DFT results

Q: What does LDA give for MgIn2GeO6 (P-6m2) (at 4 GPa)?
A: The a-axis lattice constant is 3.384 angstrom, the c-axis lattice parameter is 11.35 angstrom, the density is 6.234 g/cm3, the average nearest-neighbor distance ⟨d_NN⟩ is 1.926 angstrom, the shortest O nearest-neighbour distance is 1.758 angstrom and the maximum distance from O to its first-shell neighbors is 2.053 angstrom.

Task: estimate the SevenNet-0 (machine-learned potential) result for AlGa5As6 (Cm) (+1.6% uniaxial strain along [001], other dimensions held).
Answer: strain-induced change in total energy 1.858 meV atom⁻¹ and tension-positive uniaxial stress 1.546 GPa

Q: What does r²SCAN give for Pb2Pd (I4/mcm) (+3% biaxial strain in the (001) plane)?
A: The a-axis lattice constant is 7.146 angstrom, the c-axis lattice parameter is 5.754 angstrom, the density is 11.77 g/cm3, the average nearest-neighbor distance ⟨d_NN⟩ is 2.984 angstrom, the shortest Pd nearest-neighbour distance is 2.877 angstrom and the maximum distance from Pd to its first-shell neighbors is 3.038 angstrom.
Experiment gives unstrained Pb2Pd (CuAl2 type, I4/mcm) a = 6.849, c = 5.833 Å (X-ray diffraction).

Task: estimate the GGA-PBE result for Ba2ZrTiO6 (Pmm2) (+3% biaxial strain in the (001) plane).
Answer: theoretical E_g 2.21 eV
Measurements on unstrained Ba2ZrTiO6 (alloy, Pm-3m) find a band gap of 3.3 eV (diffuse reflectance).